Calculated properties

Co3Cu4 (space group R3m)
functional: DFT-r2SCAN
cell volume per atom: 11.2 Å3/atom

AlSe (space group R-3m, no. 166)
functional: SCAN+rVV10
cell volume per atom: 25.1 Å3/atom

CuGaHg2STe3 (space group Cm, no. 8)
functional: SevenNet-0 (machine-learned potential)
cell volume per atom: 29.8 Å3/atom

AuCoFe2N (space group P4/mmm, no. 123)
functional: DFT-PBEsol
cell volume per atom: 11.0 Å3/atom

Pb4S2SeTe (space group R-3m)
functional: DFT-r2SCAN
cell volume per atom: 29.2 Å3/atom

RuSbS (space group P21)
functional: DFT-HSE06
cell volume per atom: 18.1 Å3/atom

AgCuP6Si4 (space group Cm, no. 8)
functional: SOGGA
cell volume per atom: 18.2 Å3/atom

PPdPtTe3 (space group C2/m, no. 12)
functional: DFT-r2SCAN
cell volume per atom: 23.6 Å3/atom

AsAu3Ba6P2 (space group Immm, no. 71)
functional: SOGGA11
cell volume per atom: 31.7 Å3/atom

Ca3Sn5 (space group Cmcm, no. 63)
functional: DFT-HSE06
cell volume per atom: 28.4 Å3/atom

Cs2H6IrK (space group Fm-3m, no. 225)
functional: DFT-PBEsol
cell volume per atom: 16.6 Å3/atom

BeHg4SSe3Te (space group C2, no. 5)
functional: DFT-r2SCAN
cell volume per atom: 27.1 Å3/atom

Ni5SiAs (space group P4/mmm)
functional: DFT-PBEsol
cell volume per atom: 11.5 Å3/atom

Ba2MgH6 (space group Fm-3m)
functional: DFT-HSE06
cell volume per atom: 14.6 Å3/atom

Pb3GeSi14C2 (space group Pm)
functional: DFT-r2SCAN
cell volume per atom: 20.7 Å3/atom

gamma-NOTa
functional: DFT-PBEsol
cell volume per atom: 13.4 Å3/atom
experiment: volume 13.51 Å³/atom (diffraction)